Simulation summary

Calculations on Al2Te3 (dialuminum tritelluride) in P6_1 with r2SCAN+rVV10 yield an E_form of -0.52 eV/atom. As measured, Al2Te3 (phase not stated) has a formation enthalpy of -319 kJ/mol.

With HSE06, we obtain for the sodium gadolinium iodide NaGdI4 in P2/c a calculated min. direct gap of 3.98 eV.

With r2SCAN, we obtain for the scandium vanadium oxide ScV3O9 in C2/c a D_calc of 2.66 g cm⁻³, an E_compound − E_competing phases of -3 meV per atom and an E_coh per atom of 6.14 eV/atom.

Calculations on Li6Ba8Mg2NF23 in Pmmn with r2SCAN yield a D_calc of 5.22 g cm⁻³, an E_compound − E_competing phases of 22 meV per atom and an E_coh per atom of 5.01 eV/atom.

With r2SCAN, we obtain for MnRu2Ga3 in C2 a volume per atom of 14.0 Å³ per atom.

With r2SCAN+U, we obtain for the copper scandium titanium oxide CuScTi10O22 in C2/m a B0 of 180 GPa.

With r2SCAN, we obtain for a neutral C vacancy defect in ScTi2V3Ga3C3 in Cmc2_1 (C-rich regime) a formation energy E_f of 3.10 eV.

Calculations on the copper gallium osmium telluride Cu4Ga3OsTe8 in P-4 with r2SCAN yield an E_form of -0.15 eV/atom.

Calculations on LiGe3P3 in I4/m with HSE06 yield a calculated E_gap of 1.90 eV.

With PBEsol, we obtain for Zr30Ag5In12Ga intermetallic in I422 a D_calc of 7.68 g cm⁻³, an E_compound − E_competing phases of 76 meV per atom and a density of states at the Fermi level of 1.34 per eV per atom.

Calculations on a (112)-oriented surface of tantalum cobalt gallium antimonide Ta2Co2GaSb in P-4m2 (spin-restricted) with r2SCAN+rVV10 yield a work function φ of 4.50 eV.

Calculations on the calcium aluminum fluoride Ca3Al2F12 in Ia-3d with r2SCAN+rVV10 yield a volume per atom of 12.4 Å³ per atom.

With r2SCAN, we obtain for KTl3Zn2B4O10 in P-1 a B0 of 25 GPa.

Calculations on LiSr3CdAsS3(11-20) in R3m with r2SCAN yield a surface energy σ of 0.79 J/m².

Calculations on Zn24Se6S17 in Pm with r2SCANh yield a volume per atom of 20.3 Å³ per atom.

With r2SCAN+rVV10, we obtain for the sodium titanium sulfide NaTiS4 in P2_1/c a magnetic moment per atom of 0.00 μB per atom.

With r2SCAN, we obtain for CdIn3GeN5 in C222_1 a magnetic moment per atom of 0.00 μB per atom.

Calculations on KNa11BiNb3O16 in C2 with r2SCAN yield a D_calc of 4.20 g cm⁻³, an E_compound − E_competing phases of 17 meV per atom and an E_coh per atom of 4.68 eV/atom.

With r2SCAN+rVV10, we obtain for the (103) surface of Ca4P2O in I4/mmm a surface energy σ of 1.07 J/m².

With r2SCAN, we obtain for the (103) surface of NiRh2Pt2 in I4/mmm a surface energy σ of 2.15 J/m².

With r2SCAN, we obtain for Ba4Sr4Y4Al3SiO17N2F in Cm a shear modulus of 69 GPa and a modulus of elasticity of 172 GPa.

With r2SCAN, we obtain for the lanthanum manganese silicide La3MnSi5 in Fdd2 an E_form of -0.70 eV/atom.

With r2SCAN, we obtain for a (10-10)-oriented surface of copper aluminum germanide Cu2Al2Ge in P-3m1 a surface energy σ of 0.61 J/m².

With r2SCAN, we obtain for the yttrium manganese germanide YMnGe in Pnma a maximum local magnetic moment of 3.84 μ_B, a magnetic polarization J of 0.00 T, a magnitude of the spin polarization at the Fermi level of 0.00 % and an energy of the lowest non-ferromagnetic order relative to the ferromagnetic state of -75 meV per magnetic atom.

Calculations on the thorium cobalt phosphide ThCo2P2 in P4/nmm with r2SCAN yield a volume per atom of 14.7 Å³ per atom.

With r2SCAN+rVV10, we obtain for the cadmium zinc beryllium sulfide CdZnBe3S5 in P1 an E_form of -1.06 eV/atom.

Calculations on SrB2Se4 in Cccm with QSGW with the vertex yield a QP energy gap at the vertex-corrected QSGW level of 3.42 eV and a lowest direct QP bandgap (QSGW incl. vertex correction) of 3.47 eV.

With r2SCAN, we obtain for Zr3N2Se2(0001) in P6_3/mmc a surface energy σ of 0.04 J/m².

Calculations on RhIr2 intermetallic in P-3m1 with r2SCAN yield a D_calc of 19.21 g cm⁻³, an E_compound − E_competing phases of 10 meV per atom, an E_coh per atom of 6.58 eV/atom and a density of states at the Fermi level of 0.92 per eV per atom.

Calculations on InPO4 in Pnma with r2SCAN yield a B0 of 37 GPa. As measured, InPO4 (Cmcm) has a bulk modulus of 97 GPa (powder, synchrotron XRD in a diamond anvil cell).

With r2SCAN, we obtain for the magnesium hafnium carbide MgHf3C2 in P6_3/mmc a B0 of 127 GPa.

With r2SCAN, we obtain for a (112)-oriented surface of strontium germanide Sr5Ge3 in I4/mcm a work function φ of 2.14 eV.